- O3Te in P6_322: hybrid DFT (HSE06) computed least direct gap 2.19 eV, computed band gap with spin-orbit coupling 1.96 eV; vs lab value: O3Te (VF3-type rhombohedral (phase I, beta-O3Te), R-3c): band gap = 3.25 eV (powder)